Calculated properties

| Formula | Symmetry | System | Theory | Result | expt. |
|---|---|---|---|---|---|
| Al3PAs2 | #36 | +3% uniaxial strain along [010] | rSCAN | calculated band gap 1.87 eV | - |
| ordered W0.5Mo0.5PAs | #8 | +1% uniaxial strain along [001] | AM05 | calculated band gap 0.00 eV | - |
| double perovskite barium calcium tungsten oxide | #225 | - | PBEsol | calculated band gap 2.77 eV | Ba2CaWO6 (I4/m): optical gap 3.6 eV (at room temperature, from the onset of optical absorption) |
| Ag5F3I2 | Immm | at 4.5 GPa | PBE+D3(BJ) | unit-cell edge length a 3.932 Å; b-axis length 5.266 Å; unit-cell parameter c 17.38 Å; ρ 7.843 g/cc; average nearest-neighbour interatomic distance 2.475 Å; shortest center-to-vertex distance in the F coordination polyhedron 2.333 Å | - |
| ordered ScTa0.5Nb0.5Se3 | #146 | +2% biaxial strain in the (0001) plane | SevenNet-0 (machine-learned potential) | volume 23.4 A^3/atom | - |
| Ta3Nb3CN5 | Cm | -1.6% biaxial strain in the (001) plane | MACE-MPA-0 (machine-learned potential) | E_strain 11.14 meV/atom; mean in-plane normal stress in the tension-positive convention -10.54 GPa | - |
| face-centered cubic palladium | - | - | optB88-vdW | volume 15.4 A^3/atom | volume 14.75 Å³/atom (diffraction) |
| ordered MgSn0.5Si0.5O3 | #8 | - | AM05 | minimum optical phonon frequency ω_min at the Γ point (imaginary modes negative) 66.04 cm⁻¹ | - |